DFT results

Formula	Space group	System	Method	Remark	ΔH_f [eV per atom]	observed
GePb5C5Sn	Cm	-	PBEsol	-	1.24	-
TiWAl6	No. 123	-	PBE	doubtful: it includes the strain energy of another functional's geometry	-0.28	-
rutile HfO2	P42/mnm	-	PBE	-	-3.55	HfO2 (monoclinic, P21/c): formation enthalpy = -1144.7 kJ/mol, or -3.9547 eV/atom (298 K)
ordered Sn0.5Ge0.5S	No. 8	-	revPBE	-	-0.29	-
NiPt6Si	P4/mmm	-	PBE	doubtful: it includes the strain energy of another functional's geometry	-0.16	-
Al3Sn	No. 139	-	PBEsol	-	0.13	-
ordered Mg0.5Zn0.5O	No. 26	-	PBE	-	-2.06	-
B2 ScAg	No. 221	-	LDA	-	-0.33	formation enthalpy = -52.5 kJ/mol, or -0.272 eV/atom
La2ScAlO6	No. 187	-	MACE-MPA-0 (machine-learned potential)	-	-3.44	-
WVS2Se2	No. 187	-	PET-OMat-S (machine-learned potential)	doubtful: it includes the strain energy of another functional's geometry	-0.73	-
YGa3	No. 221	-	optB88-vdW	-	-0.54	-
PtSeTe	No. 164	ordered, space group P-3m1, 25% unlike pairs	r2SCAN+rVV10	doubtful: it includes the strain energy of another functional's geometry	-0.41	-
ScHO2	No. 166	-	rev-vdW-DF2	-	-2.72	ScHO2 (orthorhombic): formation enthalpy = -1093.3 kJ/mol (298 K)
Ca3SnCl8	No. 156	-	LDA	-	-2.33	-
ordered Pd2Ge0.25Si0.75	No. 6	-	r²SCAN	doubtful: it includes the strain energy of another functional's geometry	-0.64	-
HfTiTe4	P-4m2	-	PBEsol	doubtful: it includes the strain energy of another functional's geometry	-0.38	-
Al2Ta	No. 191	-	RPBE	-	-0.14	-
NiAuIn	No. 156	-	PBE	doubtful: it includes the strain energy of another functional's geometry	-0.04	-
HfTaNbC3	P-3m1	P-3m1 order with 0% unlike pairs	PET-OMat-S (machine-learned potential)	-	-0.74	-
Ag3Zn3CdSn	Pmm2	-	r²SCAN	doubtful: it includes the strain energy of another functional's geometry	0.08	-
CsTlHfF6	No. 156	-	PET-MAD-S 1.6 (machine-learned potential)	-	-3.46	-
1T-ZrSe2	No. 164	-	r2SCAN+D3(BJ)	-	-1.58	-
Fe4Co2PtNi	No. 12	-	PBE	-	-0.05	-
CuPtSb	No. 216	-	LDA	-	-0.17	-